Calculated properties

formula & symmetry & case & method & remark & ionization energy [eV] & experimental value \\
\hline
CaCdI4 & P2/m & 2D sheet, 1 layer & r2SCAN+rVV10 & - & 6.87 & - \\
β-NbNO (010) surface & - & 7.5 Å film & HSE06@PBE & - & 3.81 & - \\
ordered Ga0.5Al0.5Sb (11-20) surface & R3m & 11.0 Å film & revPBE & - & 4.45 & - \\
vacancy-ordered double perovskite Cs2SnI6 (111) surface & - & 20.0 Å film & GGA-PBEsol & - & 5.60 & Cs2SnI6 (Fm-3m): ionisation energy = 5.94 eV (powder, 300 K, UPS) \\
SiO2 (010) surface & Cc & 8.8 Å film & DFT-LDA & - & 6.90 & SiO2 (amorphous): ionisation energy = 9.4 eV \\
ordered Sn0.25Si0.75 (010) surface & Fmm2 & 4.8 Å film, hydrogen-capped & GGA-PBEsol & - & 5.00 & - \\
tetragonal WO3 & P4/ncc & (100) surface, 5.2 Å film & r2SCAN+rVV10 & - & 8.69 & - \\
ordered SnS1.5Se0.5 & Cm & 2D sheet, 2 layers & r2SCAN+D3(BJ) & doubtful & 6.76 & - \\
BaCl2 & P-62m & (10-10) surface, 13.9 Å film & GGA-PBE & - & 6.85 & - \\
W2MoS3Se3 & Cm & sheet, 1 layer & PBE+D3(BJ) & doubtful & 5.52 & - \\
InGaAlAs3 & P3m1 & (11-20) surface, 6.2 Å film & HSE06@PBE & - & 5.50 & - \\
CrSBr & - & 2D sheet & DFT-LDA & - & 5.54 & - \\
Al3PAs2 (11-20) surface & P3m1 & 4.0 Å film & r²SCAN & - & 6.07 & - \\
WMo2S6 & Cm & sheet, 2 layers & PBE+D3(BJ) & doubtful & 5.38 & - \\
Li2TaNbO6 (11-20) surface & R-3 & 10.3 Å film & PBE0@PBE & - & 8.57 & - \\
AgCuS & Cmcm & (100) surface, 7.8 Å film & GGA-PBEsol & - & 5.54 & - \\
TiSSe & P63mc & sheet, 2 layers & r2SCAN+rVV10 & doubtful & 6.42 & - \\
ordered In0.75Ga0.25Se & Pm & 2D sheet, 2 layers & HSE03 & doubtful & 5.99 & - \\
rutile SnO2 (001) surface & P42/mnm & 6.5 Å film & DFT-LDA & - & 6.96 & SnO2 (rutile, P42/mnm): ionisation energy = 8.5 eV \\
ordered In0.5Ga0.5Se & Cm & 2D sheet, 1 layer & HSE06@PBE & doubtful & 6.32 & - \\
Janus PtSSe & - & 2D sheet, 2 layers & PBE+D3(BJ) & doubtful & 5.67 & - \\
B3PN2 & - & 2D sheet & HSE06@PBE & - & 5.06 & - \\
InGaS3 (11-20) surface & R3c & 12.7 Å film & PBEsol+D3(BJ) & - & 6.42 & - \\
CdHgZnS3 (11-20) surface & P3m1 & 6.1 Å film & HSE06@PBE & - & 6.55 & - \\